First-principles data

rhombohedral Ni3Pb2O2 (space group R-3m, #166)
functional: PET-OMAD-S (machine-learned potential)
remark: without LO-TO splitting
highest Γ-point phonon frequency: 517 cm⁻¹

trigonal TaVC2 (space group P-3m1, #164)
functional: r2SCAN
remark: without LO-TO splitting
highest Γ-point phonon frequency: 654 cm⁻¹

cubic AuSn3 (space group Pm-3m, #221)
functional: PET-OMAD-S (machine-learned potential)
remark: without LO-TO splitting
highest Γ-point phonon frequency: 112 cm⁻¹

alpha-Ti
functional: PET-OMAD-S (machine-learned potential)
remark: without LO-TO splitting
highest Γ-point phonon frequency: 228 cm⁻¹

hexagonal TiB2, under uniaxial strain of -2.4% in the [1-100] direction
functional: r2SCAN
remark: without LO-TO splitting
highest Γ-point phonon frequency: 965 cm⁻¹

half-Heusler ScPtSb
functional: PBEsol
remark: without LO-TO splitting
highest Γ-point phonon frequency: 229 cm⁻¹

hcp Y (space group P63/mmc, #194)
functional: PBEsol
remark: without LO-TO splitting
highest Γ-point phonon frequency: 153 cm⁻¹

cubic WRuGe2 (space group Fm-3m, #225)
functional: PET-MAD-S 1.6 (machine-learned potential)
remark: without LO-TO splitting
highest Γ-point phonon frequency: 208 cm⁻¹

MoSi2C3 (space group P3m1)
functional: PBEsol
remark: without LO-TO splitting
highest Γ-point phonon frequency: 790 cm⁻¹

wurtzite AlN, pressure: 5 GPa
functional: PET-OMAD-S (machine-learned potential)
remark: without LO-TO splitting
highest Γ-point phonon frequency: 733 cm⁻¹
observed: AlN (F-43m): highest zone-centre phonon = 646 cm⁻¹ (film, infrared spectroscopic ellipsometry)

hexagonal CuRu3 (space group P-6m2, #187)
functional: MACE-MPA-0 (machine-learned potential)
remark: without LO-TO splitting
highest Γ-point phonon frequency: 210 cm⁻¹

HfTi2C2N (space group P-3m1)
functional: PET-OMat-S (machine-learned potential)
remark: without LO-TO splitting
highest Γ-point phonon frequency: 664 cm⁻¹

Sc3AlN4 (space group I4/mmm)
functional: PBEsol
remark: without LO-TO splitting
highest Γ-point phonon frequency: 596 cm⁻¹

wurtzite GaN (space group P63mc, #186)
functional: PBEsol
remark: without LO-TO splitting
highest Γ-point phonon frequency: 680 cm⁻¹
observed: highest zone-centre phonon = 692 cm⁻¹ (300 K, inelastic x-ray scattering)

Nowotny–Juza LiZnP
functional: WC
remark: without LO-TO splitting
highest Γ-point phonon frequency: 377 cm⁻¹
observed: highest zone-centre phonon = 363 cm⁻¹ (Raman scattering)

CsCl-type CaPd (space group Pm-3m)
functional: PBEsol
remark: without LO-TO splitting
highest Γ-point phonon frequency: 163 cm⁻¹

rhombohedral Al2NP (space group R3m, #160)
functional: PBE
remark: without LO-TO splitting
highest Γ-point phonon frequency: 629 cm⁻¹

BAlN2 (space group R-3m)
functional: PBEsol
remark: without LO-TO splitting
highest Γ-point phonon frequency: 854 cm⁻¹

rutile ZnF2 (space group P42/mnm, #136)
functional: PBEsol
remark: without LO-TO splitting
highest Γ-point phonon frequency: 509 cm⁻¹
observed: highest zone-centre phonon = 522 cm⁻¹ (rutile, single crystal, B2g mode)

hexagonal CsSnAs (space group P63mc, #186)
functional: PET-MAD-S 1.6 (machine-learned potential)
remark: without LO-TO splitting
highest Γ-point phonon frequency: 188 cm⁻¹

rhombohedral ordered ZnSe0.5Te0.5 (space group R3m, #160)
functional: PBEsol
remark: without LO-TO splitting
highest Γ-point phonon frequency: 212 cm⁻¹

Ti2VCN2 (space group I4/mmm)
functional: PBEsol
remark: without LO-TO splitting
highest Γ-point phonon frequency: 696 cm⁻¹

trigonal InAuAgSb (space group P3m1, #156)
functional: r2SCAN
remark: without LO-TO splitting
highest Γ-point phonon frequency: 167 cm⁻¹

cubic ZnIn2 (space group Fm-3m, #225)
functional: PBEsol
remark: without LO-TO splitting
highest Γ-point phonon frequency: 138 cm⁻¹

tetragonal NbCo2Ga (space group P4/mmm, #123)
functional: MACE-MPA-0 (machine-learned potential)
remark: without LO-TO splitting
highest Γ-point phonon frequency: 216 cm⁻¹

orthorhombic NbMoN2 (space group Pmm2, #25)
functional: PET-OMat-S (machine-learned potential)
remark: without LO-TO splitting
highest Γ-point phonon frequency: 600 cm⁻¹

A15 Ta3Si
functional: PBEsol
remark: without LO-TO splitting
highest Γ-point phonon frequency: 264 cm⁻¹

tetragonal B2PSb (space group P-4m2, #115), pressure: 6 GPa
functional: PBEsol
remark: without LO-TO splitting
highest Γ-point phonon frequency: 733 cm⁻¹

wurtzite BP (space group P63mc)
functional: PET-OMAD-S (machine-learned potential)
remark: without LO-TO splitting
highest Γ-point phonon frequency: 788 cm⁻¹
observed: BP (zinc blende, F-43m): highest zone-centre phonon = 794 cm⁻¹ (300 K, Raman scattering)

rhombohedral ordered AlP0.5Sb0.5 (space group R3m, #160)
functional: PET-OMAD-S (machine-learned potential)
remark: without LO-TO splitting
highest Γ-point phonon frequency: 417 cm⁻¹

orthorhombic K2AgP (space group Cmcm, #63)
functional: PET-OMAD-S (machine-learned potential)
remark: without LO-TO splitting
highest Γ-point phonon frequency: 298 cm⁻¹

antifluorite Rb2S
functional: PBE
remark: without LO-TO splitting
highest Γ-point phonon frequency: 134 cm⁻¹